Simulation summary

MnIr3 (I4/mmm), spin-parallel state by DFT-PBEsol -> volume per atom 13.5 Å3/atom
Hf4AuCdC2 (P-6m2) by TM -> volume per atom 16.6 Å3/atom
Y2OsPt3Si4 (P-4m2), -2.4% isotropic strain within the (001) plane by PET-OMat-S (machine-learned potential) -> volume per atom 16.8 Å3/atom
Zr4C2SbS (P-6m2) by vdW-DF -> volume per atom 17.4 Å3/atom
CaLaSe2 (P4/mmm), +0.75% biaxial strain in the (001) plane by PBEsol+SOC -> volume per atom 26.8 Å3/atom
Fr2KI3 (P-3m1), P-3m1 atomic arrangement with 17% mixed pairs by DFT-HSE06 -> volume per atom 56.7 Å3/atom
Mg2Al2Se5 (P-3m1), under an applied pressure of 2 GPa by r2SCAN+D3(BJ) -> volume per atom 22.0 Å3/atom
Gd2Fe2O3Se2 (I4/mmm) by DFT-r2SCAN -> volume per atom 16.2 Å3/atom
tin(IV) oxide (SnO2) (P63/mmc) by DFT-PBEsol -> volume per atom 28.6 Å3/atom; vs measured: SnO2 (P42/mnm): volume = 11.97 Å³/atom (diffraction)
Ag2PdSe2 (Cmc21) by DFT-PBEsol -> volume per atom 19.2 Å3/atom
magnesium carbodiimide (MgCN2) (R-3m), -1.5% isotropic strain within the (11-20) plane by DFT-HSE06 -> volume per atom 10.7 Å3/atom
NiCuAl2 (P4/mmm), -1% isotropic strain within the (001) plane by DFT-r2SCAN -> volume per atom 12.2 Å3/atom